Simulation summary

Task: estimate the r²SCAN+D3(BJ) result for InSiP (R3m).
Answer: calculated min. direct gap 1.146 eV

Task: estimate the PBE0 result for LaY₃Pd₄O₁₀ (Pm) (-2.4% biaxial strain in the (001) plane).
Answer: calculated min. direct gap 3.940 eV

Q: What does HSE12 give for SnSi2 (I-4m2) (at 2 GPa)?
A: The calculated min. direct gap is 1.015 eV.

Q: What does DFT-HSE06 give for Zn5SSe4 (R3m) (-1.2% biaxial strain in the (11-20) plane)?
A: The calculated min. direct gap is 2.559 eV.
Measurements on ZnS0.2Se0.8 (P63mc) find a band gap of 2.84 eV (nanostructure, UV-vis absorption edge).

Q: What does DFT-HSE06 give for MgZn₂O₃ (I-4m2)?
A: The calculated min. direct gap is 3.167 eV.
In experiments on MgZn2O3 (alloy, P63mc), the band gap is 3.99 eV (film, optical transmission).

Task: estimate the mTASK result for BeZnSeTe (P3m1) (at 1 GPa).
Answer: calculated min. direct gap 2.800 eV

Q: What does r²SCAN+D3(BJ) give for InGa₃Te₃Se (P3m1)?
A: The calculated min. direct gap is 0.979 eV.

Q: What does HISS give for In₂GaN₃ (P3m1)?
A: The calculated min. direct gap is 1.788 eV.

Task: estimate the OFR2 result for Ba₂TiGeO₆ (Fm-3m).
Answer: calculated min. direct gap 2.741 eV

Task: estimate the HSEsol result for ZnTe (P6₄22) (-1.6% uniaxial strain along [1-100]).
Answer: calculated min. direct gap 1.351 eV
In experiments on unstrained ZnTe (sphalerite, F-43m), the band gap is 2.2 eV.

Q: What does DFT-HSE06 give for ZnSiN₂ (P3m1) (at 9 GPa)?
A: The calculated min. direct gap is 2.319 eV.

Q: What does r²SCAN+D3(BJ)-ATM give for SnNb2O6 (C2/c) (-1.5% biaxial strain in the (001) plane)?
A: The calculated min. direct gap is 1.972 eV.

Task: estimate the PBEsol0 result for Hf₃Pt₃Ge₂C (I-4m2) (on the lattice of Ti3Pt3Ge2C).
Answer: calculated min. direct gap 1.658 eV

Q: What does DFT-r2SCAN give for As₃PSe₆ (Pm) (on the lattice of As3PTe6)?
A: The calculated min. direct gap is 0.392 eV.

Task: estimate the DFT (LDA) result for CsLiTe (P-6m2).
Answer: calculated min. direct gap 1.907 eV

Q: What does DFT-HSE06 give for Mg₄SnZnO₆ (C2/m)?
A: The calculated min. direct gap is 2.037 eV.

Q: What does rVV10 give for ZrSn2Se6 (P-3m1)?
A: The calculated min. direct gap is 0.710 eV.

Q: What does DFT-HSE06 give for InS (Pnnm) (+1% biaxial strain in the (100) plane)?
A: The calculated min. direct gap is 2.468 eV.
In the lab, unstrained InS (orthorhombic, Pnnm) shows a smallest direct gap of 2.58 eV (single crystal, 10 K, optical absorption).

Task: estimate the DFT-r2SCAN result for Li3ClI2 (Imm2) (+0.75% biaxial strain in the (001) plane).
Answer: calculated min. direct gap 4.877 eV

Task: estimate the B3LYP result for Sr₄SiGeO₈ (F222) (+2.25% shear strain between [100] and [001]).
Answer: calculated min. direct gap 5.677 eV, energy relative to the unstrained structure 0.866 meV per atom and τ_shear 0.770 GPa

Q: What does PBEsol0+SOC give for Cu2TlAlS3Se (P1)?
A: The calculated min. direct gap is 1.904 eV.

Task: estimate the DFT-HSE06 result for InGa₂P₃ (P3m1) (+1.6% biaxial strain in the (0001) plane, other dimensions held).
Answer: calculated min. direct gap 1.686 eV

Q: What does r²SCAN0 give for GaAl3Sb4 (Amm2)?
A: The calculated min. direct gap is 1.956 eV.

Task: estimate the DFT-HSE06 result for Ba₂BiNbO₆ (R-3).
Answer: calculated min. direct gap 3.201 eV
In the lab, Ba2BiNbO6 (double perovskite, R-3) shows a smallest direct gap of 3.24 eV (film, UV-vis transmission and reflection).